M11 gives HgZn5S5Se (P3m1) a calculated E_g of 6.66 eV.
CAM-B3LYP predicts that bismuthinite (Bi2S3) (Pnma) (+1.5% biaxial strain in the (100) plane) has a calculated E_g of 4.54 eV. Experiment gives unstrained Bi2S3 (orthorhombic, Pnma) a band gap of 1.3 eV.
DFT (PBEsol) gives Mn3Cu (Pmmn) (-2.25% uniaxial strain along [001]) (remark: doubtful) a calculated E_g of 0.00 eV.
r2SCAN meta-GGA gives Au2In2Sb (P-3m1) (+2% biaxial strain in the (0001) plane, other dimensions held) a calculated E_g of 0.00 eV.
HSE06 hybrid DFT gives ordered InP0.2Sb0.8 (Cmmm) (at 2 GPa) a calculated E_g of 0.00 eV.
DFT (PBEsol) predicts that PbTi3O7 (P21/m) (+3% uniaxial strain along [010]) has a calculated E_g of 2.05 eV.
evGW0@r2SCAN gives MgCd2Zn3Te6 (Cm) (-2.25% biaxial strain in the (010) plane) a calculated E_g of 2.16 eV.
evGW@r2SCAN gives ordered CdBe2Se1.5Te1.5 (P3m1) a calculated E_g of 1.84 eV.